crystal; space group; case; method; remark; result; lab value
gallium selenide Ga6Se7; P21/m, #11; -; DFT (LDA); doubtful: it includes the strain energy of another functional's geometry; formation energy -0.44 eV/atom; -
indium aluminum oxide InAl3O6; R3, #146; +3% biaxial strain in the (11-20) plane; DFT-PBEsol; -; computed smallest direct gap 3.369 eV; -
La8Se; P-62m; -; DFT (LDA); -; density of states within about 0.2 eV of the Fermi level 1.328 states/eV per atom; -
TiRe intermetallic; Cmmm, #65; -; DFT (LDA); -; lowest optical phonon at the zone centre (negative if imaginary) 217.4 cm⁻¹; -
ZnHgSeTe; Pmm2, #25; -; DFT-PBE; doubtful; "shear modulus (Hill average) 17.53 GPa; Young's modulus (Hill average) 46.32 GPa; Poisson's ratio (Hill average) 0.322; longitudinal speed of sound in a polycrystal 3.190 km/s; transverse speed of sound in a polycrystal 1.636 km/s; elastic Debye temperature 175.7 K"; -
In2Ga3PSb4; R3m; -; PET-OMat-S (machine-learned potential); -; formation energy -0.10 eV/atom; -
zirconium titanium tantalum silicide Zr2TiTaSi8; P2, #3; +3.38% shear strain between [100] and [010]; DFT-PBEsol; -; "mean distance to the nearest neighbour 2.561 Å; shortest distance from Zr to its first shell of neighbours 2.639 Å; longest distance from Zr to its first shell of neighbours 2.897 Å"; -
ceria (CeO2); Fm-3m; +2% biaxial strain in the (111) plane; DFT-PBEsol; -; "energy relative to the unstrained cell 7.247 meV/atom; mean in-plane stress, positive in tension 4.535 GPa"; -
InBN2; R3, #146; -; DFT (LDA); -; computed band gap 0.00 eV; -
MnPtNi2 intermetallic; Pmm2, #25; -; DFT-PBEsol; -; volume 12.3 Å³/atom; -
ScTaCO; P-6m2, #187; -; MACE-MPA-0 (machine-learned potential); -; bulk modulus 258 GPa; -
Rb3Ag3Bi2 intermetallic; P-6m2, #187; on the lattice of K3Ag3Bi2; DFT-PBE; -; density of states within about 0.2 eV of the Fermi level 0.170 states/eV per atom; -
w-boron nitride; -; +0.75% biaxial strain in the (0001) plane; DFT (LDA); -; computed smallest direct gap 8.058 eV; BN (hexagonal (layered), P63/mmc): smallest direct gap 6.42 eV (film, 300 K, photocurrent excitation spectroscopy)
lead hafnium titanium oxide Pb2HfTiO6; Pmm2, #25; -; DFT-PBEsol; -; volume 13.3 Å³/atom; -
Cd3CuO4; C2/m; -; DFT-PBE; -; formation energy -0.78 eV/atom; -
CoPtPdAg intermetallic; Pmmm, #47; -; DFT-PBE; -; "density 12.89 g/cm³; mean distance to the nearest neighbour 2.727 Å; lattice constant a 3.809 Å; lattice constant b 3.903 Å; lattice constant c 4.059 Å; mean distance from the Ag site to its 12 nearest neighbours 2.775 Å"; -